Simulation summary

We ran PBE0@PBE on a two-dimensional crystal of bismuthyl iodide (BiOI) (uniaxial strain εxx = +1%, x ∥ shortest lattice vector) and found that its calculated band gap is 3.13 eV.

When TaW6 (I4/mmm) (-1.5% equibiaxial strain in (001)) is calculated with WC, the calculated band gap is 0.00 eV.

We ran PET-OMAD-S (machine-learned potential) on alpha-quartz silicon dioxide (remark: without LO-TO splitting) and found that its highest zone-center phonon is 1125 cm-1. Experiment gives it a highest zone-centre phonon of 1157 cm⁻¹ (1.5 K, infrared reflectivity fit).

We ran DFT (PBEsol) on Ru2NiSi6 (I4/mmm) (on the lattice of Co2NiSi6) and found that its calculated band gap is 0.00 eV.

When Pb2SSe (Fd-3m) is calculated with PET-MAD-S 1.6 (machine-learned potential), the transverse speed of sound in a polycrystal is 1.781 km/s and the elastic Debye temperature is 194.6 K.

When aluminium niobate (AlNbO4) (Pmn2_1) is calculated with MACE-MPA-0 (machine-learned potential), the lowest optical phonon at the zone centre (negative if imaginary) is 58.89 cm⁻¹.

When SiSn (P6_3mc) is calculated with DFT (r2SCAN), the volume is 27.2 Å³/atom.

When a sheet of ZrCl (-0.8% biaxial strain in its plane) is calculated with DFT (r2SCAN), the lowest optical phonon at the zone centre (negative if imaginary) is 85.21 cm⁻¹.

When Pb6SnS7 (R-3) (under uniaxial strain of -3% in the [11-20] direction) is calculated with PET-OMAD-S (machine-learned potential), the volume is 25.2 Å³/atom.

We ran LAK on lithium ferrophosphate (LiFePO4) (R-3) (remark: not the ground state) and found that its largest spin moment on one atom is 3.650 μB. Experiment gives LiFePO4 (olivine, orthorhombic, Pnma) an ordered moment of 4.09 μB (for Fe, quoted from earlier work).

When RbSn2AsBr2 (P-6m2) is calculated with DFT (PBEsol), the bulk modulus is 31 GPa.

We ran DFT (PBEsol) on AuInO3 (C2/c) (-3% equibiaxial strain in (010)) and found that its calculated band gap is 1.10 eV.